Task: estimate the r²SCAN+rVV10 result for GaAlN₂ in R3m (R3m order with 25% unlike pairs) (remark: doubtful: it includes the strain energy of another functional's geometry).
Answer: formation energy -1.18 eV/atom

Task: estimate the DFT-r2SCAN result for TiTaAl₆ in C2/m.
Answer: mean distance from the Ta site to its 12 nearest neighbours 2.819 Å

Q: What does DFT-PBEsol give for Si₂GeO₆ in C2 (+3.6% biaxial strain in the (001) plane)?
A: The energy relative to the unstrained cell is 6.783 meV/atom and the mean in-plane stress, positive in tension is 2.418 GPa.

Q: What does DFT-PBEsol give for Li₂NiTiS₄ in P2/m?
A: The lattice constant a is 5.942 Å, the lattice constant b is 3.367 Å, the lattice constant c is 6.075 Å, the density is 3.404 g/cm³, the mean distance to the nearest neighbour is 2.369 Å and the β of the conventional cell is 93.46 °.

Q: What does DFT (LDA) give for Ge₂Si₃C₃Sn₂ in R3m (+2% biaxial strain in the (0001) plane)?
A: The volume is 16.5 Å³/atom.

Q: What does DFT-PBEsol give for Sc₃Ga₂N₅ in Immm?
A: The volume is 10.5 Å³/atom.

Task: estimate the r²SCAN+D3(BJ) result for Ta₂ReMoS₈ in Pmm2.
Answer: volume 18.5 Å³/atom

Q: What does DFT-PBE give for Er4NiCd in F-43m?
A: The lattice constant a is 13.36 Å.
Measurements on it find a = 13.333 Å (Guinier powder X-ray diffraction).

Q: What does RPBE give for wolframite-type ScTaO₄ (remark: doubtful: it includes the strain energy of another functional's geometry)?
A: The energy relative to the P-4m2 structure is -157.5 meV/atom.

Q: What does PET-OMat-S (machine-learned potential) give for MgCoO₂ in P4/mmm?
A: The volume is 10.0 Å³/atom.

Q: What does DFT (LDA) give for antiperovskite Ca₃SnO (+2.25% uniaxial strain along [001]) (remark: without LO-TO splitting)?
A: The highest zone-center phonon frequency is 334 cm-1.

Task: estimate the optB88-vdW result for ZrPtS₄ in C2/m (+0.8% uniaxial strain along [001]).
Answer: hole mass (harmonic mean over directions) 0.815 m_e